How well do first-principles methods describe Pb2As2O5 (P21/c)?

### Volume
| source | value | notes |
|---|---|---|
| DFT-r2SCAN | 17.76 Å³/atom | calculated |
| expt. | 17.26 Å³/atom | diffraction |

### Density
| source | value | notes |
|---|---|---|
| DFT-r2SCAN | 6.69 g/cm³ | calculated |
| expt. | 6.86 g/cm³ | paulmooreite, single crystal |
| expt. | 6.95 g/cm³ | paulmooreite |